formula  space group  case  observed  method  formation energy [eV/atom]
chalcostibite copper antimony disulfide  -  -  formation enthalpy = -127 kJ/mol (at 298 K, by electromotive force measurements)  r2SCAN+rVV10  -0.33
AgOs₂O₂Br₆  Cm  -  -  r2SCAN+rVV10  -0.53
Ba₂BS₆  P2₁/c  -  -  r2SCAN+rVV10  -1.32
lutetium oxide  Ia3̄  -  formation enthalpy = -1880 kJ/mol, or -3.897 eV/atom  r²SCAN  -3.86
lanthanum copper oxyselenide  P4/nmm  -  -  r²SCAN  -2.22
Cu₂Zn₀.₇₅Co₀.₂₅GeS₄  I4̄2m  random alloy  -  r²SCAN  -0.54
LaV₀.₅As₀.₅O₄  P2₁/c  random alloy  -  r²SCAN  -2.94
Ta₀.₂₅V₁.₇₅O₅  C2/c  random alloy  -  r²SCAN  -2.50